Simulation summary

## HfGeSn2O8 [#71]
MACE-MPA-0 (machine-learned potential) results
shear modulus (Hill average): 88.69 GPa
Young's modulus (Hill average): 228.0 GPa
highest zone-centre vibration of the computed cell: 774.1 cm⁻¹
energy of mixing from HfSnO4 and GeSnO4 in the Cmmm structure: 26.41 meV/atom
Poisson's ratio (Hill average): 0.285
longitudinal speed of sound in a polycrystal: 6.425 km/s

## Ti2Cu12AlNi [#42]
EAM (force field) results
shear modulus (Hill average): 25.02 GPa
Young's modulus (Hill average): 67.56 GPa
highest zone-centre vibration of the computed cell: 290.7 cm⁻¹
energy of mixing from TiCu6Al and TiCu6Ni in the Pmm2 structure: -1.121 meV/atom
Poisson's ratio (Hill average): 0.350
longitudinal speed of sound in a polycrystal: 3.791 km/s

## Ta3Si5Ge [#5]
MACE-MPA-0 (machine-learned potential) results
shear modulus (Hill average): 151.4 GPa
Young's modulus (Hill average): 374.4 GPa
highest zone-centre vibration of the computed cell: 379.5 cm⁻¹
energy of mixing from TaSi2 and TaGe2 in the P6222 structure: 14.86 meV/atom

## TaNbC [#157]
PET-MAD-S 1.6 (machine-learned potential) results
shear modulus (Hill average): 105.8 GPa
Young's modulus (Hill average): 276.7 GPa
elastic constant C11: 372.4 GPa
elastic constant C12: 175.4 GPa
elastic constant C13: 172.2 GPa
elastic constant C33: 378.4 GPa

## GaBNSb [#156]
PET-MAD-S 1.6 (machine-learned potential) results
shear modulus (Hill average): 58.23 GPa
Young's modulus (Hill average): 146.1 GPa
elastic constant C11: 215.5 GPa
elastic constant C12: 58.11 GPa
elastic constant C13: 29.02 GPa
elastic constant C33: 231.0 GPa

## CuGaI4 [#12]
LDA results
remark: doubtful
shear modulus (Hill average): 11.16 GPa
Young's modulus (Hill average): 28.82 GPa
Poisson's ratio (Hill average): 0.291

## RbNaLi2O2 [#31]
SevenNet-0 (machine-learned potential) results
shear modulus (Hill average): 15.42 GPa
Young's modulus (Hill average): 39.26 GPa
highest zone-centre vibration of the computed cell: 746.4 cm⁻¹
Poisson's ratio (Hill average): 0.273
longitudinal speed of sound in a polycrystal: 4.438 km/s
transverse speed of sound in a polycrystal: 2.479 km/s

## SnSi2Ge3 [#156]
PET-OMat-S (machine-learned potential) results
shear modulus (Hill average): 38.86 GPa
Young's modulus (Hill average): 95.63 GPa
elastic constant C11: 113.8 GPa
elastic constant C12: 31.99 GPa
elastic constant C13: 28.08 GPa
elastic constant C33: 129.2 GPa

## CaAlAs [#156]
PET-MAD-S 1.6 (machine-learned potential) results
shear modulus (Hill average): 30.94 GPa
Young's modulus (Hill average): 77.06 GPa
elastic constant C11: 107.1 GPa
elastic constant C12: 33.16 GPa
elastic constant C13: 32.92 GPa
elastic constant C33: 59.65 GPa

## HfTi3N4 [Pm-3m]
SevenNet-l3i5 (machine-learned potential) results
shear modulus (Hill average): 135.7 GPa
Young's modulus (Hill average): 349.4 GPa
energy of mixing from TiN and HfN in the Fm-3m structure: 31.79 meV/atom
Poisson's ratio (Hill average): 0.287
longitudinal speed of sound in a polycrystal: 7.695 km/s
transverse speed of sound in a polycrystal: 4.203 km/s

## Ge5C3 [P-43m]
PBE results
shear modulus (Hill average): 92.95 GPa
Young's modulus (Hill average): 223.2 GPa
highest zone-centre vibration of the computed cell: 590.2 cm⁻¹
energy of mixing from C and Ge in the Fd-3m structure: 602.8 meV/atom
Poisson's ratio (Hill average): 0.201
Vickers hardness (empirical estimate): 14.04 GPa

## Al3As2P [Cmc21]
GFN1-xTB (tight binding) results
shear modulus (Hill average): 31.70 GPa
Young's modulus (Hill average): 82.33 GPa
highest zone-centre vibration of the computed cell: 404.7 cm⁻¹
energy of mixing from AlP and AlAs in the P63mc structure: -25.42 meV/atom

## LaY2H6F3 [#166]
r²SCAN results
shear modulus (Hill average): 30.49 GPa
Young's modulus (Hill average): 79.48 GPa
highest zone-centre vibration of the computed cell: 1370 cm⁻¹
energy of mixing from LaH2F and YH2F in the P6/mmm structure: 8.087 meV/atom

## CdZnCl4 [C2/m]
PBE+D3(BJ) results
shear modulus (Hill average): 11.21 GPa
Young's modulus (Hill average): 28.98 GPa

## zinc blende tin carbide [#216]
LDA results
shear modulus (Hill average): 91.78 GPa
Young's modulus (Hill average): 226.8 GPa
elastic constant C11: 221.4 GPa
elastic constant C12: 103.9 GPa
elastic constant C44: 123.7 GPa
highest zone-centre vibration of the computed cell: 644.9 cm⁻¹

## LuGe2NbO8 [#119]
r²SCAN results
shear modulus (Hill average): 88.81 GPa
Young's modulus (Hill average): 233.0 GPa
elastic constant C11: 364.9 GPa
elastic constant C12: 74.38 GPa
elastic constant C13: 137.2 GPa
elastic constant C33: 458.4 GPa

## TiSnSi8C10 [R3m]
PBEsol results
remark: doubtful
shear modulus (Hill average): 128.5 GPa
Young's modulus (Hill average): 318.4 GPa
elastic constant C11: 421.4 GPa
elastic constant C12: 110.3 GPa
elastic constant C13: 73.07 GPa
elastic constant C33: 473.1 GPa

## MgZn5O6 [#8]
SevenNet-l3i5 (machine-learned potential) results
shear modulus (Hill average): 40.29 GPa
Young's modulus (Hill average): 109.3 GPa
Poisson's ratio (Hill average): 0.357

## zinc blende magnesia
PBEsol results
shear modulus (Hill average): 45.66 GPa
Young's modulus (Hill average): 121.5 GPa
elastic constant C11: 145.5 GPa
elastic constant C12: 106.5 GPa
elastic constant C44: 79.73 GPa
experiment: MgO (Fm-3m): shear modulus = 130.8 GPa, Young's modulus = 315 GPa (ceramic, 293 K)

## In6Se5S [#8]
SevenNet-l3i5+D3(BJ) (machine-learned potential) results
shear modulus (Hill average): 12.58 GPa
Young's modulus (Hill average): 31.60 GPa
Poisson's ratio (Hill average): 0.256

## InGaO3 [R3m]
PBE results
shear modulus (Hill average): 70.88 GPa
Young's modulus (Hill average): 186.4 GPa
elastic constant C11: 261.3 GPa
elastic constant C12: 140.5 GPa
elastic constant C13: 112.4 GPa
elastic constant C33: 260.4 GPa

## ZrVZn [#74]
PET-OMat-S (machine-learned potential) results
shear modulus (Hill average): 57.44 GPa
Young's modulus (Hill average): 147.8 GPa
highest zone-centre vibration of the computed cell: 305.1 cm⁻¹
Poisson's ratio (Hill average): 0.286
longitudinal speed of sound in a polycrystal: 5.308 km/s
transverse speed of sound in a polycrystal: 2.905 km/s

## ZnGeAsP [#24]
PET-MAD-S 1.6 (machine-learned potential) results
shear modulus (Hill average): 42.91 GPa
Young's modulus (Hill average): 106.9 GPa
Poisson's ratio (Hill average): 0.245
longitudinal speed of sound in a polycrystal: 5.167 km/s
transverse speed of sound in a polycrystal: 3.001 km/s
elastic Debye temperature: 357.9 K

## beta-silicon carbide
LDA results
shear modulus (Hill average): 200.7 GPa
Young's modulus (Hill average): 465.9 GPa
elastic constant C11: 411.1 GPa
elastic constant C12: 137.7 GPa
elastic constant C44: 259.6 GPa
Poisson's ratio (Hill average): 0.161
experiment: shear modulus = 168.3 GPa (β, cubic), Young's modulus = 410 GPa (beta, ceramic, sintered), C11 = 390 GPa (cubic), C12 = 142 GPa (zinc blende (3C, beta), quoted earlier experiment), C44 = 256 GPa (cubic), Poisson's ratio = 0.17 (3C, 298 K, isotropic aggregate average from single-crystal elastic constants)